We ran BEEF-vdW on Ag8In (space group I4/mmm) (remark: doubtful: the k-mesh, or the interpolation on it, may be too coarse) and found that its density of states within about 0.2 eV of the Fermi level is 0.282 states/eV per atom.

When La3Cu2Ga2 (space group C2/m) is calculated with PBEsol, the density of states within about 0.2 eV of the Fermi level is 0.960 states/eV per atom.

We ran PBEsol on Al4As3N (space group Pm-3m) (on the lattice of Ga4As3N) (remark: doubtful) and found that its density of states within about 0.2 eV of the Fermi level is 0.461 states/eV per atom.

When Rh4AgCu (space group Amm2) is calculated with PBEsol, the density of states within about 0.2 eV of the Fermi level is 1.696 states/eV per atom, the shear modulus (Hill average) is 71.07 GPa, the Young's modulus (Hill average) is 193.2 GPa, the Poisson's ratio (Hill average) is 0.359, the longitudinal speed of sound in a polycrystal is 5.255 km/s and the transverse speed of sound in a polycrystal is 2.461 km/s.

When NaUO4 (space group R-3m) (+2.4% biaxial strain in the (0001) plane) is calculated with r2SCAN+SOC, the density of states within about 0.2 eV of the Fermi level is 0.262 states/eV per atom, the energy relative to the unstrained cell is 14.01 meV/atom and the mean in-plane stress, positive in tension is 6.708 GPa.

We ran r2SCAN+D3(BJ)-ATM+SOC on TaW4 (space group I4/m) and found that its density of states within about 0.2 eV of the Fermi level is 0.341 states/eV per atom.

We ran LDA (VWN) on GaPbBi2 (space group Fm-3m) (remark: doubtful) and found that its density of states within about 0.2 eV of the Fermi level is 0.680 states/eV per atom and its mean Fermi velocity is 9.316 10⁵ m/s.

We ran r²SCAN on iron monoboride (space group Pnma) and found that its density of states within about 0.2 eV of the Fermi level is 0.532 states/eV per atom, its spin polarisation near the Fermi level is -45.40 % and its largest spin moment on one atom is 2.172 μB. As measured, FeB (Pnma) has an ordered moment of 1.1 μB (for Fe, 4 K, magnetisation).

We ran SG4 on TaMoS2Se2 (space group R3m) and found that its density of states within about 0.2 eV of the Fermi level is 0.431 states/eV per atom.

We ran r2SCAN+SOC on Ti5Ta (space group P-62m) (+2.4% uniaxial strain along [0001]) and found that its density of states within about 0.2 eV of the Fermi level is 1.376 states/eV per atom, its energy relative to the unstrained cell is 5.452 meV/atom and its uniaxial stress, positive in tension is 3.973 GPa.

When Ru3Pt2Ag (space group Cm) (+1% biaxial strain in the (001) plane, other dimensions held) is calculated with PBEsol, the density of states within about 0.2 eV of the Fermi level is 1.172 states/eV per atom, the energy relative to the unstrained cell is 5.438 meV/atom and the mean in-plane stress, positive in tension is 5.956 GPa.

When Ir4MgZnHf2 (space group I4/mmm) is calculated with MS1, the density of states within about 0.2 eV of the Fermi level is 0.173 states/eV per atom.

When TaV2Si6 (space group C222) (+3% biaxial strain in the (001) plane) is calculated with PBEsol, the density of states within about 0.2 eV of the Fermi level is 0.461 states/eV per atom, the energy relative to the unstrained cell is 28.62 meV/atom and the mean in-plane stress, positive in tension is 11.00 GPa.

When AsP3 (space group R3m) is calculated with MS-PBEl, the density of states within about 0.2 eV of the Fermi level is 0.161 states/eV per atom and the mean Fermi velocity is 6.481 10⁵ m/s.

We ran r²SCAN on Mg4ZrAg5 (space group P4/mmm) (-0.5% biaxial strain in the (110) plane) and found that its density of states within about 0.2 eV of the Fermi level is 0.458 states/eV per atom, its energy relative to the unstrained cell is 0.500 meV/atom and its mean in-plane stress, positive in tension is -0.753 GPa.

We ran WC on NbSn2S2Se4 (space group P3m1) and found that its density of states within about 0.2 eV of the Fermi level is 0.569 states/eV per atom.

We ran PBEsol on Ta4SnC2Se (space group P-6m2) (-1.5% uniaxial strain along [1-100]) and found that its density of states within about 0.2 eV of the Fermi level is 0.360 states/eV per atom and its uniaxial stress, positive in tension is -3.644 GPa.

When YRuIn5 (space group P4/mmm) is calculated with PBEsol, the density of states within about 0.2 eV of the Fermi level is 0.393 states/eV per atom.

When cobalt monoboride (space group I4_1/amd) is calculated with mBEEF, the density of states within about 0.2 eV of the Fermi level is 0.580 states/eV per atom.

When La4IrRh3Au2 (space group Cm) (+2.25% uniaxial strain along [100], other dimensions held) is calculated with HSE06, the density of states within about 0.2 eV of the Fermi level is 0.416 states/eV per atom, the energy relative to the unstrained cell is 4.226 meV/atom and the uniaxial stress, positive in tension is 2.482 GPa.

We ran HSEsol on In2BiS (space group R-3m) and found that its density of states within about 0.2 eV of the Fermi level is 0.346 states/eV per atom.

We ran LDA on Ta2MoOs (space group Fm-3m) and found that its density of states within about 0.2 eV of the Fermi level is 0.287 states/eV per atom and its mean Fermi velocity is 4.946 10⁵ m/s.

When Cu2ZnGeSe3Te (space group Cm) (on the lattice of Cu2ZnSnSe3Te) is calculated with PBEsol, the density of states within about 0.2 eV of the Fermi level is 0.105 states/eV per atom.

We ran PBEsol on gamma-TiAl (space group P4/mmm) and found that its density of states within about 0.2 eV of the Fermi level is 0.912 states/eV per atom, its mean Fermi velocity is 3.687 10⁵ m/s, its shear modulus (Hill average) is 70.95 GPa, its Young's modulus (Hill average) is 177.9 GPa, its elastic constant C11 is 204.6 GPa and its elastic constant C12 is 67.43 GPa. In experiments on TiAl (γ, P4/mmm), the shear modulus is 70.1 GPa and the Young's modulus is 170 GPa (approximate value).

We ran AM05 on Zn2Pb2As3P (space group C2) and found that its density of states within about 0.2 eV of the Fermi level is 0.050 states/eV per atom.

When TiV2W (space group Immm) (-1% biaxial strain in the (100) plane) is calculated with PBEsol, the density of states within about 0.2 eV of the Fermi level is 1.357 states/eV per atom, the mean Fermi velocity is 3.189 10⁵ m/s, the energy relative to the unstrained cell is 2.918 meV/atom and the mean in-plane stress, positive in tension is -3.209 GPa.

When MnCo4Pd (space group P3m1) is calculated with LDA, the density of states within about 0.2 eV of the Fermi level is 1.143 states/eV per atom, the spin polarisation near the Fermi level is -13.68 % and the largest spin moment on one atom is 1.714 μB.

When Ti4IrZn3 (space group Pmmm) is calculated with PBEsol, the density of states within about 0.2 eV of the Fermi level is 0.860 states/eV per atom, the shear modulus (Hill average) is 40.45 GPa, the Young's modulus (Hill average) is 111.0 GPa, the Poisson's ratio (Hill average) is 0.373, the longitudinal speed of sound in a polycrystal is 4.937 km/s and the transverse speed of sound in a polycrystal is 2.224 km/s.

We ran GAM on NbCo4Pt (space group F-43m) (-1.5% biaxial strain in the (001) plane) and found that its density of states within about 0.2 eV of the Fermi level is 1.503 states/eV per atom, its spin polarisation near the Fermi level is -69.03 % and its largest spin moment on one atom is 1.622 μB.

When Fe2CoPt2Ni3 (space group Pmmm) is calculated with LDA, the density of states within about 0.2 eV of the Fermi level is 0.791 states/eV per atom, the spin polarisation near the Fermi level is -41.53 % and the largest spin moment on one atom is 2.840 μB.

When BaHg4Sb2 (space group C2/m) is calculated with PBEsol, the density of states within about 0.2 eV of the Fermi level is 0.386 states/eV per atom.

We ran r²SCAN on Sc5Pt4Sn (space group P4/mmm) (+1.6% uniaxial strain along [100]) and found that its density of states within about 0.2 eV of the Fermi level is 0.574 states/eV per atom.